DFT results

At the PBEsol level, a sheet of Ga6Te2SeS3 (remark: doubtful: the cell and its end members may not have kept one structure) shows an alloy formation energy referenced to the corresponding Ga2TeS and Ga2SeS sheets of -2.546 meV/atom.

At the PBEsol level, a neutral B monovacancy (VB) in cristobalite-type boron arsenate (30 atoms per supercell) shows an average outward relaxation of the first-neighbor shell around the defect of 0.011 Å and a maximum atomic displacement in the host lattice of 0.243 Å.

According to r2SCAN, the (001) surface of orthorhombic CaCl2 [Pnnm] (6.2 Å film) has a mean nearest-neighbor separation of 2.642 Å, a film thickness t from the outermost nuclear positions of 4.210 Å and a minimum nearest-neighbour distance of 2.632 Å.

According to PET-OMAD-S (machine-learned potential), Cs2SnCl3I3 [Fmm2] has a formation energy from the elements of -1.31 eV/atom.

According to r2SCAN, the (10-10) surface of Ti3Nb3Bi2 [R32] (6.5 Å film) has a density of states N(E) averaged over approximately E_F ± 0.2 eV of 0.814 states/eV per atom.

According to LDA, ThCr2Si2-type BaPd2As2 has a density of states N(E) averaged over approximately E_F ± 0.2 eV of 0.428 states/eV per atom.

At the PBE level, P substituting for O in CdO [Fm-3m] (1 in 16) shows an energy of substitution of 3.87 eV.

According to revPBE, a neutral Sn-on-Se antisite defect (SnSe) in SnCdSeTe [R3m] (28 atoms per supercell, pure elements as reference) (remark: doubtful: it includes the strain energy of another functional's geometry) has a ΔE_f of 1.34 eV.

According to PBE, the (111) facet of columbium (Nb) (6.7 Å thick film) has a mean nearest-neighbor separation of 2.682 Å, a film thickness t from the outermost nuclear positions of 5.044 Å and a minimum nearest-neighbour distance of 2.522 Å.

At the PBEsol level, Al2Se3 [R3] shows a computed largest energy gap near the Fermi level of 1.135 eV and a computed HOMO-LUMO energy gap ΔE_HL of 1.135 eV. Experimentally, Al2Se3 (α) has a band gap of 3.1 eV.

According to LDA, a sheet of TaNb3S8 has a density of states N(E) averaged over approximately E_F ± 0.4 eV of 0.637 states/eV per atom.

At the PBE0@PBE level, alpha-MoO3 [Pnma] shows a computed minimum direct band gap of 4.948 eV. As measured, MoO3 (orthorhombic alpha-MoO3, Pnma) has a smallest direct gap of 3.2 eV (nanostructure, diffuse reflectance spectroscopy).